DFT results

DFT (LDA) gives BaCdPt2O6 [Amm2] (remark: doubtful) an orientationally averaged electronic relative permittivity ε_r,∞ of 9.798 and a polarization-averaged long-wavelength refractive index of 3.130. DFT-PBEsol gives tetragonal AlAgSiTe4 [I-4, No. 82] an orientationally averaged electronic relative permittivity ε_r,∞ of 10.73 and a polarization-averaged long-wavelength refractive index of 3.276. DFT-PBEsol predicts that AlSb [F-43m] has an orientationally averaged electronic relative permittivity ε_r,∞ of 12.01, a polarization-averaged long-wavelength refractive index of 3.465 and a n_e − n_o of 0.000. In experiments on it, the electronic permittivity is 10.2 (optical dielectric constant) and the refractive index is 3.3 (at 2000 nm, at 2 µm wavelength). DFT-PBEsol predicts that triclinic ZnMg5TeS2Se3 [P1, No. 1] has an orientationally averaged electronic relative permittivity ε_r,∞ of 5.125 and a polarization-averaged long-wavelength refractive index of 2.264. DFT-r2SCAN predicts that monoclinic Al2Li2SeS3 [C2, No. 5] has an orientationally averaged electronic relative permittivity ε_r,∞ of 4.150 and a polarization-averaged long-wavelength refractive index of 2.037. r²SCAN+D3(BJ)-ATM predicts that AlGaSe5 [I-4] has an orientationally averaged electronic relative permittivity ε_r,∞ of 8.995 and a polarization-averaged long-wavelength refractive index of 2.999. DFT-PBEsol gives orthorhombic Ag2GeSiS4 [Fmm2, No. 42] (remark: doubtful) an orientationally averaged electronic relative permittivity ε_r,∞ of 8.873 and a polarization-averaged long-wavelength refractive index of 2.979. DFT-PBEsol gives rhombohedral In2Sc2Y3N7 [R-3m, No. 166] (remark: doubtful) an orientationally averaged electronic relative permittivity ε_r,∞ of 9.951, a lattice thermal conductivity at 300 K, averaged over x, y and z of 8.101 W/(m K), a κ_ph(300 K) perpendicular to the c axis of 9.088 W/(m K), a κ_L along the c axis at 300 K of 6.128 W/(m K), an average κ_L at 300 K (isotopically pure) of 8.105 W/(m K) and a polarization-averaged long-wavelength refractive index of 3.155. HLE16 predicts that Li2PtO3 [C2/m] (+1.5% uniaxial strain along [100]) has an orientationally averaged electronic relative permittivity ε_r,∞ of 5.272 and a polarization-averaged long-wavelength refractive index of 2.296. DFT-PBEsol predicts that trigonal ScKTe2 [P-3m1, No. 164] (remark: doubtful) has an orientationally averaged electronic relative permittivity ε_r,∞ of 8.712 and a polarization-averaged long-wavelength refractive index of 2.952. DFT-PBEsol gives monoclinic TaNO [C2/m, No. 12] an orientationally averaged electronic relative permittivity ε_r,∞ of 7.494 and a polarization-averaged long-wavelength refractive index of 2.737. DFT-PBEsol predicts that hexagonal LaSeF [P-6m2, No. 187] (remark: doubtful) has an orientationally averaged electronic relative permittivity ε_r,∞ of 6.653 and a polarization-averaged long-wavelength refractive index of 2.579. DFT-r2SCAN predicts that monoclinic Al2STeSe [Cc, No. 9] has an orientationally averaged electronic relative permittivity ε_r,∞ of 5.462 and a polarization-averaged long-wavelength refractive index of 2.337. DFT-PBEsol gives monoclinic AlCdCuS3 [Cm, No. 8] (remark: doubtful) an orientationally averaged electronic relative permittivity ε_r,∞ of 7.116 and a polarization-averaged long-wavelength refractive index of 2.667. HLE16 gives SrB2PtO6 [R-3] (at 8 GPa) an orientationally averaged electronic relative permittivity ε_r,∞ of 4.356, a polarization-averaged long-wavelength refractive index of 2.087 and a n_e − n_o of -0.508. DFT (LDA) gives wolframite-type MoMgO4 [P2/c, No. 13] an orientationally averaged electronic relative permittivity ε_r,∞ of 4.829 and a polarization-averaged long-wavelength refractive index of 2.197. In the lab, MoMgO4 (C2/m) shows a refractive index of 1.83 (powder, at 589 nm, middle principal value, grain immersion in white light). r²SCAN+D3(BJ) gives tetragonal VLaO4 an orientationally averaged electronic relative permittivity ε_r,∞ of 3.932, a polarization-averaged long-wavelength refractive index of 1.983 and a n_e − n_o of 0.203. DFT-PBEsol predicts that CdSnO3 [R3c] (remark: doubtful) has an orientationally averaged electronic relative permittivity ε_r,∞ of 5.304, a lattice thermal conductivity at 300 K, averaged over x, y and z of 7.098 W/(m K), a κ_ph(300 K) perpendicular to the c axis of 7.243 W/(m K) and a polarization-averaged long-wavelength refractive index of 2.303. DFT-r2SCAN gives monoclinic Ba4SbI2Cl3 [Cm, No. 8] (remark: doubtful: differences from other cells or methods may come from unequal k-meshes, smearings or other settings) an orientationally averaged electronic relative permittivity ε_r,∞ of 3.727. DFT-PBEsol predicts that MgCd3ZnTe5 [R3m] (remark: doubtful) has an orientationally averaged electronic relative permittivity ε_r,∞ of 8.235, a lattice thermal conductivity at 300 K, averaged over x, y and z of 4.022 W/(m K), a κ_ph(300 K) perpendicular to the c axis of 4.346 W/(m K), a κ_L along the c axis at 300 K of 3.375 W/(m K), an average κ_L at 300 K (isotopically pure) of 4.096 W/(m K) and a polarization-averaged long-wavelength refractive index of 2.870. DFT-r2SCAN predicts that FrAuS [Cmcm] has an orientationally averaged electronic relative permittivity ε_r,∞ of 4.136 and a polarization-averaged long-wavelength refractive index of 2.034. DFT-PBEsol predicts that tetragonal TcKRb2O4 [I-4, No. 82] (remark: doubtful) has an orientationally averaged electronic relative permittivity ε_r,∞ of 3.426 and a polarization-averaged long-wavelength refractive index of 1.851. DFT-r2SCAN predicts that AgAu5TaNbS8 [P-4m2] (remark: doubtful) has an orientationally averaged electronic relative permittivity ε_r,∞ of 6.261 and a polarization-averaged long-wavelength refractive index of 2.502. DFT-PBEsol predicts that MgInCl3 [Pm-3m] has an orientationally averaged electronic relative permittivity ε_r,∞ of 4.164, a polarization-averaged long-wavelength refractive index of 2.041 and a n_e − n_o of 0.000.